HSE06@PBE run on W3MoO12 (Cm), +1.2% uniaxial strain along [100] finished: calculated energy gap = 2.93 eV
LDA run on SSeSn3Te (I4mm, no. 107), +2% equibiaxial strain in (100) (remark: doubtful: so small a gap may close between the k-points) finished: calculated energy gap = 0.02 eV
HSEsol run on Hg3SeTe2 (Imm2, no. 44) finished: calculated energy gap = 0.00 eV
B3LYP run on galena (lead sulfide) finished: calculated energy gap = 1.57 eV [lab value: band gap = 0.41 eV (powder, diffuse reflectance)]
PBEsol run on sulvanite-type Cu3TaS4 (P-43m) finished: calculated energy gap = 1.89 eV [lab value: optical gap = 2.7 eV (at an unstated temperature, by optical absorption)]
GW (G0W0 from PBE) run on hafnium germanate (HfGeO4) (Cmmm, no. 65), [001]–[100] shear strain: +3.6% finished: calculated energy gap = 3.25 eV
PBEsol run on Cd3HgS3Se (P3m1, no. 156) finished: calculated energy gap = 0.30 eV
HSE06 run on tin selenide (SnSe), two-dimensional structure, in the GeSe lattice finished: calculated energy gap = 1.44 eV
PBE+D3(BJ) run on Ga2SeTe (P3m1, no. 156) finished: calculated energy gap = 0.19 eV [lab value: GaTe0.5Se0.5 (alloy, monoclinic, C2/m): band gap = 1.8 eV (nanostructure, photoluminescence)]
PBE+D3(BJ) run on NbS2Se2Ta (P3m1, no. 156), -1.5% equibiaxial strain in (0001) finished: calculated energy gap = 0.00 eV
HSE06 run on Ag3Bi2SbSe6 (P-3m1, no. 164) finished: calculated energy gap = 0.50 eV
PBE+D3 run on MgHgCl4, sheet finished: calculated energy gap = 2.89 eV
HSE06 run on Sn2Te3S (R-3m) finished: calculated energy gap = 0.00 eV
PBEsol run on wurtzite indium nitride, -2.25% equibiaxial strain in (11-20) finished: calculated energy gap = 0.00 eV [lab value: unstrained InN (P63mc): band gap = 0.7 eV (photoluminescence)]
HSE06 run on Ba2O6PbZr (P4/mmm, no. 123) finished: calculated energy gap = 1.64 eV
r²SCAN0 run on hexagonal cadmium telluride (P6_3mc, no. 186), uniaxially strained by +1% along [1-100] finished: calculated energy gap = 2.58 eV [lab value: CdTe (P63mc): band gap = 1.47 eV (film, UV-Vis absorption)]
PBEsol run on Au2Cd2O5 (P-3m1, no. 164) finished: calculated energy gap = 0.00 eV
PBE0@PBE run on HInO2 (Pmn2_1, no. 31), -3.6% (001) biaxial strain, out-of-plane dimension fixed finished: calculated energy gap = 4.41 eV [lab value: HInO2 (Pmn21): optical gap = 3.7 eV (at an unstated temperature, by diffuse reflectance, on a powder)]
r2SCAN run on Cl3Cs2I3Ni2 (Cm, no. 8), AFM stacking of FM (001) layers finished: calculated energy gap = 1.78 eV
AM05 run on HgMgS2 (P3m1), +2% uniaxial strain along [0001] finished: calculated energy gap = 0.71 eV
TPSS run on Al3As4Ga2Sb (R3m, no. 160) finished: calculated energy gap = 0.22 eV
PBE run on Cd3Pt3Zn2 (Pmm2, no. 25) finished: calculated energy gap = 0.00 eV
HSE06@PBE run on 3R-MoSSe finished: calculated energy gap = 1.12 eV [lab value: MoSSe (P3m1): optical gap = 1.68 eV (film, 1 layer, photoluminescence)]
revPBE run on LaNaO6Zr2 (P4/mmm, no. 123), P = 4 GPa finished: calculated energy gap = 3.25 eV